Calculated properties

Fe (Fm-3m, no. 225) by DFT (PBEsol) (remark: doubtful) => Hill-averaged Poisson ratio 0.246, vL (polycrystal) 7.832 km s⁻¹, transverse wave speed cT in a polycrystalline solid 4.544 km s⁻¹, Debye temperature from elastic constants 699.5 K; vs experimental value: Fe (Im-3m): longitudinal speed of sound = 6 km/s (298 K, isotropic average from elastic moduli), transverse speed of sound = 3240 m/s (298 K, Armco iron), Debye temperature = 472 K (single crystal, from elastic constants, from low-temperature single-crystal elastic constants); Fe (α, bcc, Im-3m): Poisson's ratio = 0.28
cubic SnTe by RPBE => Hill-averaged Poisson ratio 0.213, vL (polycrystal) 3.426 km s⁻¹, transverse wave speed cT in a polycrystalline solid 2.070 km s⁻¹, Debye temperature from elastic constants 210.1 K; vs experimental value: Poisson's ratio = 0.267 (isotropic average of measured elastic constants), longitudinal speed of sound = 3.23 km/s (298 K), transverse speed of sound = 1750 m/s (ultrasonic pulse echo), Debye temperature = 140 K (cubic)
fluorite CeO₂ by vdW-DF-cx+U => Hill-averaged Poisson ratio 0.318, vL (polycrystal) 6.591 km s⁻¹, transverse wave speed cT in a polycrystalline solid 3.407 km s⁻¹, Debye temperature from elastic constants 476.5 K; vs experimental value: Poisson's ratio = 0.3 (fluorite, 298 K), longitudinal speed of sound = 6.357 km/s (cubic fluorite, ceramic, ultrasonic time of flight in Paris-Edinburgh press), transverse speed of sound = 3.39 km/s (cubic fluorite, ceramic, ultrasonic time of flight in Paris-Edinburgh press), Debye temperature = 455 K (polycrystal, calorimetric, T^3 term of the heat capacity below 10 K)
NaCl-type InSb by MS2 => Hill-averaged Poisson ratio 0.413; vs experimental value: InSb (F-43m): Poisson's ratio = 0.298 (isotropic average of measured elastic constants)
cubic perovskite BaMoO₃ (Pm-3m, no. 221) by DFT (PBE) => Hill-averaged Poisson ratio 0.282, vL (polycrystal) 6.563 km s⁻¹, transverse wave speed cT in a polycrystalline solid 3.617 km s⁻¹, Debye temperature from elastic constants 502.0 K
diamond cubic Sn by rev-vdW-DF2 => Hill-averaged Poisson ratio 0.254, Vickers hardness (empirical model) 2.962 GPa, vL (polycrystal) 3.362 km s⁻¹, transverse wave speed cT in a polycrystalline solid 1.930 km s⁻¹, Debye temperature from elastic constants 190.8 K; vs experimental value: Debye temperature = 210 K (gray); Sn (I41/amd): Vickers hardness = 5 kgf/mm², longitudinal speed of sound = 3.32 km/s (298 K), transverse speed of sound = 1.67 km/s (298 K); Sn (tetragonal, I41/amd): Poisson's ratio = 0.33 (298 K)
CaCl₂ (Fm-3m, no. 225) by DFT (PBE) => Hill-averaged Poisson ratio 0.354, vL (polycrystal) 4.825 km s⁻¹, transverse wave speed cT in a polycrystalline solid 2.291 km s⁻¹, Debye temperature from elastic constants 260.3 K
RbKCa₂F₆ (Fm-3m, no. 225) by vdW-DF2 => Hill-averaged Poisson ratio 0.274, vL (polycrystal) 5.518 km s⁻¹, transverse wave speed cT in a polycrystalline solid 3.079 km s⁻¹, Debye temperature from elastic constants 386.3 K
lambda-MnO₂ by r2SCAN meta-GGA (remark: not the ground state) => Hill-averaged Poisson ratio 0.233, vL (polycrystal) 6.989 km s⁻¹, transverse wave speed cT in a polycrystalline solid 4.122 km s⁻¹, Debye temperature from elastic constants 614.3 K
cubic ZrO₂ by optB88-vdW => Hill-averaged Poisson ratio 0.303, vL (polycrystal) 8.024 km s⁻¹, transverse wave speed cT in a polycrystalline solid 4.267 km s⁻¹, Debye temperature from elastic constants 634.9 K; vs experimental value: Poisson's ratio = 0.31 (cubic, 298 K); ZrO2 (phase not stated): longitudinal speed of sound = 7020 m/s, or 7.02 km/s (ceramic, sample density 5.70 g/cm3), transverse speed of sound = 3660 m/s (ceramic, sample density 5.70 g/cm3)
zinc-blende CdSe (F-43m, no. 216) by DFT-LDA => Hill-averaged Poisson ratio 0.371, vL (polycrystal) 3.701 km s⁻¹, transverse wave speed cT in a polycrystalline solid 1.673 km s⁻¹, Debye temperature from elastic constants 186.7 K; vs experimental value: CdSe (P63mc): Poisson's ratio = 0.37, longitudinal speed of sound = 3.86 km/s (single crystal, 300 K, piezoelectrically active mode), transverse speed of sound = 1.54 km/s (single crystal, 300 K, piezoelectrically active shear mode), Debye temperature = 181 K
cubic CsPbCl₃ by PBE+D3 => Hill-averaged Poisson ratio 0.303, vL (polycrystal) 3.258 km s⁻¹, transverse wave speed cT in a polycrystalline solid 1.731 km s⁻¹, Debye temperature from elastic constants 173.7 K; vs experimental value: Poisson's ratio = 0.373 (cubic perovskite, single crystal, 323 K, isotropic Hill average from single-crystal elastic constants, ultrasonic pulse), longitudinal speed of sound = 2.594 km/s (cubic perovskite, 323 K, isotropic Hill average from single-crystal constants, pulse ultrasonic elastic constants), transverse speed of sound = 1.166 km/s (cubic perovskite, single crystal, 323 K, isotropic Hill average from single-crystal elastic constants, ultrasonic pulse), Debye temperature = 119 K (cubic perovskite, single crystal, 323 K, from elastic constants, isotropic Hill average from single-crystal elastic constants, ultrasonic pulse)